Simulation summary

According to PBEsol, AgIn2AlF6 (Fm-3m) has a mean electronic relative permittivity of 3.725, a long-wavelength refractive index (mean over directions) of 1.930 and a birefringence (extraordinary less ordinary index) of 0.000.

At the r2SCAN level, Rb2AgInBr4 (P2/m) shows a calculated smallest direct gap of 3.083 eV.

According to SevenNet-l3i5 (machine-learned potential), ZrNbWN3 (P-3m1) (remark: without LO-TO splitting) has a highest zone-center phonon frequency of 703 cm-1.

At the r2SCAN level, PbSn2ZnS4 (Cm) (-3% biaxial strain in the (100) plane) shows a lowest optical phonon at the zone centre (negative if imaginary) of 46.55 cm⁻¹, a mean electronic relative permittivity of 9.364 and a long-wavelength refractive index (mean over directions) of 3.060.

At the SevenNet-l3i5 (machine-learned potential) level, Mo4GeSi7 (Pmm2) shows a volume of 13.9 Å³/atom.

At the optB88-vdW level, RuAg4 (R-3m) shows a volume of 16.7 Å³/atom.

At the CAM-B3LYP level, RbScO2 (P63/mmc) shows a calculated band gap of 8.26 eV.

At the LDA level, Pt2Pb3Se2Te3 (R3m) (remark: doubtful: it includes the strain energy of another functional's geometry) shows a formation energy of -0.23 eV/atom.

At the optB88-vdW level, MgFe2O3 (C2/m) (remark: not the ground state) shows a density of states within about 0.4 eV of the Fermi level of 0.672 states/eV per atom and a largest spin moment on one atom of 3.402 μB.

According to PET-OMat-S+D3(BJ) (machine-learned potential), Bi4Se4I3Br (Cm) has a bulk modulus of 18 GPa.

According to PBEsol, Ba2CuZnAl2 (P-6m2) has a formation energy of -0.08 eV/atom.

At the PBEsol level, Mg2CdZnTeSe3 (Pmm2) shows a mean electronic relative permittivity of 6.311 and a long-wavelength refractive index (mean over directions) of 2.512.

At the PBEsol level, TiTaAu (P4/nmm) shows a resistivity times mean free path, ρλ (in the basal plane) of 7.777 10⁻¹⁶ Ω m², a resistivity times mean free path, ρλ (along c) of 17.22 10⁻¹⁶ Ω m², a Poisson's ratio (Hill average) of 0.330, a longitudinal speed of sound in a polycrystal of 4.344 km/s, a transverse speed of sound in a polycrystal of 2.189 km/s and an elastic Debye temperature of 285.3 K.

According to PBEsol, RbNaAuSb (Ama2) has a bulk modulus of 20 GPa.

According to r2SCAN+D4, BaAgIBr2 (C2/m) has a formation energy of -1.71 eV/atom.

According to SCAN+rVV10, CuIn2PSe2 (I-4m2) (at 4 GPa) has a volume of 23.3 Å³/atom.

At the r2SCAN level, PdNiCu4 (P4/mmm) (remark: doubtful) shows a resistivity times mean free path, ρλ (along c) of 10.20 10⁻¹⁶ Ω m².

According to HSE06@PBE, Rb2HgO2 (I4/mmm) (-2% biaxial strain in the (110) plane) has a calculated smallest direct gap of 3.750 eV.

At the PET-MAD-S 1.6 (machine-learned potential) level, ZnSnP2 (P-4m2) shows a mean lattice thermal conductivity at 300 K of 43.12 W/(m K), a lattice thermal conductivity across the c axis at 300 K of 44.90 W/(m K), a lattice thermal conductivity along the c axis at 300 K of 39.57 W/(m K) and a mean lattice thermal conductivity at 300 K with a single isotope of each element of 51.74 W/(m K). Experimentally, ZnSnP2 (I-42d) has a thermal conductivity of 4.2 W/(m K) (polycrystal, 300 K, flash thermal diffusivity).

According to MACE-MPA-0 (machine-learned potential), Nb5Fe (P4/mmm) (-0.8% biaxial strain in the (001) plane) has an energy relative to the unstrained cell of 2.021 meV/atom and a mean in-plane stress, positive in tension of -2.407 GPa.

According to r2SCAN, LaPt2Cd2 (I4/mmm) has a calculated band gap of 0.00 eV.

According to Stillinger-Weber (force field), Cd4HgS3Te2 (R3m) (+4.5% shear strain between [11-20] and [1-100]) has an energy relative to the unstrained cell of 4.511 meV/atom and a shear stress of 1.148 GPa.

According to optB86b-vdW, monoclinic Ba2BiTaO6 has a calculated smallest direct gap of 2.571 eV. Experiment gives Ba2BiTaO6 (R-3) a band gap of 3.2 eV (film, 40 nm, optical absorption).

At the r2SCAN level, CsIrSe2 (R-3m) shows a formation energy of -0.72 eV/atom.